Calculated properties

crystal & symmetry & system & functional & result & expt. \\
\hline
Ta$_{3}$Cr$_{3}$C$_{2}$N$_{4}$ & P3m1, No. 156 & - & MS-B86bl & DOS within ~0.4 eV of E$_{F}$ 0.368 states/eV per atom; spin polarization near E$_{F}$ 24.26 %; maximum local spin moment 2.845 μB & - \\
NiPdZn10 & Imm2 & +1.5% uniaxial strain along [010] & r²SCAN & lattice constant a 8.104 angstrom; b 8.645 angstrom; c 4.642 angstrom; crystallographic density D$_{x}$ 8.363 g/cc; mean nearest-neighbor separation 2.619 angstrom; minimum first-shell coordination distance d$_{min}$ of Zn 2.609 angstrom & - \\
LaFeGa$_{5}$ & P4/mmm, No. 123 & using the UFeGa$_{5}$ cell parameters & HSE06 & computed bandgap energy 0.0 eV & - \\
HfN & P6$_{3}$/mmc, No. 194 & starting from the P63/mmc structure & HSE06 & heat of formation -1.8 eV/atom & HfN (Fm-3m): formation enthalpy = -373.6 kJ/mol (298 K, Kubaschewski thermochemical tables) \\